At the PET-OMAD-S (machine-learned potential) level, vacancy-ordered double perovskite cesium hexachlorostannate (space group Fm-3m) (at p = 2 GPa) shows a volume of 27.2 Å³/atom. Experimentally, Cs2SnCl6 (Fm-3m) at ambient pressure has a volume of 30.78 Å³/atom (diffraction).